Formula	Space group	Case	Theory	Remark	Result	expt.
Gd2Si2O7	Pnma	-	HSE	-	calculated smallest direct gap 6.87 eV	-
Nd<sub>3</sub>S<sub>2</sub>Br<sub>5</sub>	Pnma	-	HSE	4f levels left out	calculated smallest direct gap 3.93 eV; calculated band-gap energy (incl. SOC) 3.84 eV	-
Ni<sub>3</sub>Sb(001) surface	Pmmn	-	BEEF-vdW, on RPBE's structures	-	adsorption energy ΔE_H calculated with the BEEF-vdW functional -0.47 eV; BEEF-vdW-computed energy of adsorption for OOH 3.48 eV; BEEF-vdW adsorption energy of H relative to that of OOH -3.95 eV	-
La2Pd6B	R-3m	-	r²SCAN	-	calculated band-gap energy 0.00 eV	-
CdGa<sub>4</sub>As<sub>4</sub>S	R3m	-	the study of doping limits (r2SCAN, against HSE06's band edges)	-	n-type pinning energy below the CBM -0.18 eV; p-type Fermi-level pinning energy above the valence-band maximum -0.23 eV	-
MgZnO<sub>2</sub>	Pmc2<sub>1</sub>	-	r2SCAN+rVV10	-	B<sub>0</sub> 139 GPa	-
FeIr<sub>4</sub>(231) surface	I4/m	-	r2SCAN+rVV10	-	WF 5.04 eV	-
Mg<sub>2</sub>ZnP<sub>2</sub>	P3m1	-	r²SCAN	-	magnetic moment per atom 0.00 μB/atom	-
SrLaMgTaO<sub>6</sub>	P2<sub>1</sub>	-	HSE	-	calculated band-gap energy 5.87 eV	-
UNi<sub>4</sub>Pt(110) surface	F-43m	-	r²SCAN	-	r2SCAN E<sub>ads</sub>(H<sub>2</sub>O, molecular) -0.75 eV	-
Y<sub>2</sub>InGe<sub>2</sub>(100) surface	P4/mbm	-	r²SCAN	-	WF 3.82 eV	-
Ba<sub>8</sub>PrCr<sub>7</sub>F<sub>40</sub>	P1	-	r2SCAN+U	4f moments left out; the magnetic order is undecided	magnetic moment per atom 0.05 μB/atom	-
Ta<sub>2</sub>NbTe<sub>6</sub>	P-31m	-	vdW-DF3-opt2	-	E<sub>f</sub> -0.35 eV per atom	-
Zn<sub>2</sub>GeTe<sub>4</sub>	I-42m	-	HSE	-	calculated band-gap energy 1.21 eV	-
TeSO<sub>4</sub>	Cc	Sb-on-Te substitution	the study of a defect (r2SCAN, along one configuration coordinate)	-	FWHM of the defect emission band at room temperature 0.66 eV; HR factor of the defect 15.3	-
Nb3Zn3N	Fd-3m	(111) surface	r²SCAN	on the Zn side of (111), next to Nb	dissociation barrier of adsorbed H<sub>2</sub> (r2SCAN) 0.01 eV; energy of the H<sub>2</sub> dissociation transition state with the r2SCAN functional -0.67 eV	-
LiTi4N5	C2/m	-	r²SCAN	-	B<sub>0</sub> 253 GPa	-
NdTaO4	C2/c	-	r²SCAN	-	elongation ratio of the Wulff shape 1.12; ECS flatness 1.347; dominant facet family's share of the equilibrium crystal shape (ECS) area 29 %; average surface energy γ<sub>avg</sub> of the Wulff particle 1.08 J/m^2; formation energy of a 5 nm nanoparticle -3.377 eV per atom; sphericity (Wulff construction) 0.92	-
YCu<sub>6</sub>Al<sub>6</sub>(010) surface	Immm	-	r²SCAN	-	surface formation energy 1.58 J/m^2	-
La<sub>4</sub>Sb<sub>3</sub>	I-43d	-	r2SCANh	-	cell volume per atom 32.7 Å³/atom	volume = 32.08 Å³/atom (diffraction)
ThSc<sub>3</sub>As<sub>4</sub>	Cmmm	-	r2SCAN+rVV10	-	cell volume per atom 22.2 Å³/atom	-
Rb<sub>2</sub>AgIn<sub>7</sub>(102) surface	P4mm	-	r²SCAN	-	surface formation energy 0.48 J/m^2	-
K<sub>2</sub>ThTe<sub>3</sub>(10-1) surface	C2/m	-	r²SCAN	-	ionization potential 4.93 eV	-
MnNi<sub>5</sub>	Cmmm	-	r²SCAN	-	E<sub>f</sub> -0.13 eV per atom	-